DFT results

Formula; Space group; System; measured; Theory; Volume [Å³/atom]
rhombohedral LiSc₄Ru₂; R3̄m; -; -; PET-OMat-S (machine-learned potential); 19
half-Heusler zirconium nickel stannide; F4̄3m; -; volume = 19.04 Å³/atom (diffraction); BLYP; 20
tetragonal dimercury difluoride; I4/mmm; -; volume = 18.25 Å³/atom (diffraction); vdW-DF-cx; 18
rhombohedral Cd₂Zn₅Se₇; R3m; -; -; Stillinger-Weber (force field); 24
trigonal Hf₃Sn₂S₃Se₇; P3m1; -; -; r2SCAN+rVV10; 25
orthorhombic Cu₄Zn₂SiGeS₈; Amm2; -; -; SevenNet-l3i5 (machine-learned potential); 19
AgCu2In4; R-3m; -; -; DFT-PBEsol; 20
NbPt4SSe9; P3m1; -; -; r2SCAN+rVV10; 22
rhombohedral bismuth scandium oxide; R3m; -; BiScO3 (C2): volume = 13.73 Å³/atom (diffraction); DFT-r2SCAN; 15
Sc3InO; Pm-3m; +1.5% uniaxial strain along [111]; -; LAK; 18
cubic FrKLuAgCl₆; F4̄3m; -; -; SCAN; 29
trigonal InScPt₂Ga₂; P3̄m1; pressure: 2.5 GPa; -; DFT-PBEsol; 17
tetragonal KAlSe₂; I4̄2d; pressure: 4 GPa; -; DFT-r2SCAN; 25
monoclinic CsAgCdS₂; P2/c; -; -; DFT-HSE06; 30
Y4As3; R-3m; at 4 GPa; -; SevenNet-0 (machine-learned potential); 25
rhombohedral BiInSe₂; R3̄m; -; -; SevenNet-0 (machine-learned potential); 30
tetragonal Sn₄Ta₄TeSe₃; I4mm; ε_biax = -2% in the (001) plane; -; HSE06+D3(BJ); 21
Al8N4AsP3; Cm; +0.75% uniaxial strain along [010]; -; PET-OMAD-S (machine-learned potential); 15
monoclinic In₄CuO₇; C2/m; pressure: 4 GPa; -; DFT-r2SCAN; 13
L12 AuCu₃; Pm3̄m; -; volume = 13.08 Å³/atom (diffraction); rev-vdW-DF2; 13
tetragonal YbH₄N₂; I4₁/amd; -; volume = 10.04 Å³/atom (293 K, diffraction); DFT-r2SCAN; 9
TiNiSi-type TiPtGe; -; -; -; DFT-PBEsol; 15
Zr4Pd4In2BiSb; I-4; +1% biaxial strain in the (001) plane; -; PET-OMAD-S (machine-learned potential); 21
Zr2MnHg; P4/mmm; at 7.5 GPa; -; DFT-HSE06; 18
triclinic LaPdO₄; P1̄; -; -; PET-OMat-S (machine-learned potential); 14
tetragonal Hf₂MoPb; P4/mmm; -; -; DFT-r2SCAN; 20
Sr2ZrPt3Sb4; P-4m2; +1.2% biaxial strain in the (001) plane; -; DFT-r2SCAN; 25
tetragonal P₃Cl₁₄Br; I4/m; [110] axis strained uniaxially by -3%; -; DFT-r2SCAN; 26
trigonal Ni₅BiIn₉; P31m; -; -; r2SCAN+rVV10; 20
monoclinic Ga₄Te₂SeS; Pm; [010] axis strained uniaxially by +2%; -; HSE06+D3; 28
orthorhombic C₂N₂S₃; Pnma; pressure: 4 GPa; C2N2S3 (Pnma) at ambient pressure: volume = 19.37 Å³/atom (diffraction); rVV10; 16
monoclinic C₁₆H₈Br₈GaS₄Se₈; C2/c; -; volume = 19.03 Å³/atom (293 K, diffraction); r2SCAN+D3(BJ)-ATM; 19